Computed values

Within QSGW with the vertex, BeB2C2 [Pmmn] is found to have a quasiparticle band gap from QSGW including vertex corrections of 1.64 eV and a vertex-corrected QSGW direct band gap of 2.00 eV. Within QSGW with the vertex, TeSe$_4$ [Cc, No. 9] is found to have a quasiparticle band gap from QSGW including vertex corrections of 1.36 eV and a vertex-corrected QSGW direct band gap of 1.47 eV. Measurements on Te0.2Se0.8 (alloy, P3121) find a band gap of 1.53 eV (film, transmittance and reflectance). Within QSGW with the vertex, GaSiTe [R-3m, No. 166] is found to have a quasiparticle band gap from QSGW including vertex corrections of 1.83 eV and a vertex-corrected QSGW direct band gap of 2.15 eV. Within QSGW with the vertex, BaGa$_4$O$_7$ [C2/c, No. 15] is found to have a quasiparticle band gap from QSGW including vertex corrections of 6.34 eV and a vertex-corrected QSGW direct band gap of 6.37 eV. Within QSGW with the vertex, BaCuScTe$_3$ [Cmcm, No. 63] is found to have a quasiparticle band gap from QSGW including vertex corrections of 1.18 eV and a vertex-corrected QSGW direct band gap of 1.51 eV. ordered Cd$_{0.75}$Zn$_{0.25}$Te [I-42m, No. 121] was studied in QSGW with the vertex, where its quasiparticle band gap from QSGW including vertex corrections equals 2.03 eV and its vertex-corrected QSGW direct band gap equals 2.03 eV. CdAlSbTe [R3m, No. 160] was studied in QSGW with the vertex, where its quasiparticle band gap from QSGW including vertex corrections equals 2.04 eV and its vertex-corrected QSGW direct band gap equals 2.04 eV. Within QSGW with the vertex, SrZnCl4 [I41/a] is found to have a quasiparticle band gap from QSGW including vertex corrections of 8.09 eV and a vertex-corrected QSGW direct band gap of 8.09 eV. Within QSGW with the vertex, BiMg$_2$O$_4$ [P222$_1$, No. 17] is found to have a quasiparticle band gap from QSGW including vertex corrections of 2.57 eV and a vertex-corrected QSGW direct band gap of 3.17 eV. ordered In$_{0.75}$Ga$_{0.25}$P [P-43m, No. 215] was studied in QSGW with the vertex, where its quasiparticle band gap from QSGW including vertex corrections equals 1.64 eV and its vertex-corrected QSGW direct band gap equals 1.64 eV. When In0.75Ga0.25P (P63mc) is measured, the band gap is 1.6 eV (nanostructure, 10 K, photoluminescence assigned to band-to-band emission). Within QSGW with the vertex, Si3TeS2 [P3m1] is found to have a quasiparticle band gap from QSGW including vertex corrections of 0.11 eV and a vertex-corrected QSGW direct band gap of 0.12 eV. LiCaBi [Pnma, No. 62] was studied in QSGW with the vertex, where its quasiparticle band gap from QSGW including vertex corrections equals 1.42 eV and its vertex-corrected QSGW direct band gap equals 1.42 eV. CaSn$_2$O$_3$ [Pnma, No. 62] was studied in QSGW with the vertex, where its quasiparticle band gap from QSGW including vertex corrections equals 3.17 eV and its vertex-corrected QSGW direct band gap equals 3.22 eV. Within QSGW with the vertex, chalcopyrite zinc tin arsenide is found to have a quasiparticle band gap from QSGW including vertex corrections of 0.85 eV and a vertex-corrected QSGW direct band gap of 0.85 eV. Experiment gives it a band gap of 0.7 eV (polycrystal, thermal gap from Arrhenius slope of high-temperature conductivity) and a band gap of 0.7 eV. monoclinic germanium phosphide was studied in QSGW with the vertex, where its quasiparticle band gap from QSGW including vertex corrections equals 1.25 eV and its vertex-corrected QSGW direct band gap equals 1.42 eV. In experiments on it, the band gap is 0.9 eV. Within QSGW with the vertex, Be2SnGeP4 [I-4] is found to have a quasiparticle band gap from QSGW including vertex corrections of 1.87 eV and a vertex-corrected QSGW direct band gap of 2.06 eV.